Computed values

When FeAg3F7 (Cmmm) is calculated with SevenNet-0 (machine-learned potential), the volume is 15.0 Å³ per atom. When BaTeF6 (Fdd2) is measured, the volume is 16.11 Å³/atom (diffraction). When monoclinic BaTeF6 (No. 5) is calculated with DFT (PBEsol), the volume is 16.8 Å³ per atom. We ran HSE06 hybrid DFT on tetragonal Cu2ScLuO2Se2 (No. 99) (20 GPa) and found that its change in volume is -14.48 %. We ran DFT-LDA on MgScSn6 (P4/mmm) (remark: doubtful) and found that its density of states within about 0.2 eV of the Fermi level is 0.456 states/eV per atom.